First-principles data

orthorhombic WTa (Pmm2, No. 25) / rev-vdW-DF2 / calculated band gap E_g: 0.00 eV
tetragonal Al₂NiPtCu₂ (P4mm, No. 99) / WC / calculated band gap E_g: 0.00 eV
inverse Heusler CoFe₂Si (F-43m, No. 216) / HSE06 / calculated band gap E_g: 0.00 eV
orthorhombic TeO₂ (P2₁2₁2₁, No. 19) / B1WC / calculated band gap E_g: 4.20 eV; vs expt.: TeO2 (P41212): band gap 3.58 eV (powder, 295 K, diffuse reflectance)
Heusler AlCo₂Nb / HSE03 / calculated band gap E_g: 0.00 eV
rhombohedral In₂Zn₃O₆ (R3m, No. 160), -1.5% biaxial strain in the (0001) plane / r²SCAN0 / calculated band gap E_g: 3.34 eV; vs expt.: unstrained In2Zn3O6 (lamellar, wurtzite-type ZnO slabs interspersed with InO3 lamella, R-3m): band gap 2.6 eV
tetragonal Cu₄FeS₄ (I-42m, No. 121), +2% uniaxial strain along [001] / PBEsol / calculated band gap E_g: 0.00 eV
rhombohedral NiCoLa₂Se₆ (R-3, No. 148) / HISS+SOC / calculated band gap E_g: 0.00 eV
trigonal TiHf₃Se₅Te₃ (P3m1, No. 156) / HSE06 / calculated band gap E_g: 0.00 eV
rhombohedral LaK₂RbCl₆ (R3, No. 146), +4.5% uniaxial strain along [0001], other dimensions held / HSE06 / calculated band gap E_g: 6.56 eV
trigonal Al₈YSr₃ (P3m1, No. 156), on the lattice of Ca3YAl8 / PBEsol / calculated band gap E_g: 0.00 eV
cubic Tl₂SCl₆ (Fm-3m, No. 225) / r2SCAN / calculated band gap E_g: 2.20 eV
trigonal ordered Sn₀.₅Ge₀.₅ (P3m1, No. 156), at 1.5 GPa / WC / calculated band gap E_g: 0.00 eV
TlCuSe (P4/nmm) / HSE06 / calculated band gap E_g: 0.41 eV; vs expt.: TlCuSe (P4/nmm): band gap 0.56 eV (polycrystal, doped, Arrhenius fit of Hall carrier density)
tetragonal MgCN₂ (I-42d, No. 122) / DD-RSH-CAM / calculated band gap E_g: 7.31 eV
Y3Si2 (R-3m) / HSEsol / calculated band gap E_g: 0.00 eV
monoclinic GaTlCl₂F₄ (C2/m, No. 12) / HSE06 / calculated band gap E_g: 2.63 eV
orthorhombic AlInSbBi (Pmm2, No. 25), -2.4% biaxial strain in the (010) plane, other dimensions held / PBE0 (remark: doubtful: the run may have ended in a false, metastable or unconverged electronic or spin state) / calculated band gap E_g: 0.18 eV
monoclinic NiNaO₂ (P2₁/c, No. 14) / PBEsol+SOC / calculated band gap E_g: 0.00 eV
monoclinic ScYO₄ (Cm, No. 8), at 9 GPa / M06-SX / calculated band gap E_g: 6.01 eV
orthorhombic RbIO₃ (Pmn2₁, No. 31), on the lattice of CsIO3 / DSH / calculated band gap E_g: 5.31 eV; vs expt.: unstrained RbIO3 (R3m): optical gap 4.0 eV (at an unstated temperature)
rhombohedral AlLiS₂ (R-3m, No. 166) / TPSSh / calculated band gap E_g: 3.42 eV
rock-salt BaO, +1% biaxial strain in the (001) plane / DD-r²SCANH / calculated band gap E_g: 4.11 eV; vs expt.: unstrained BaO (Fm-3m): band gap 4.2 eV (single crystal)
PbLaAgSeTe2 (Cmcm) / HSE06 / calculated band gap E_g: 1.67 eV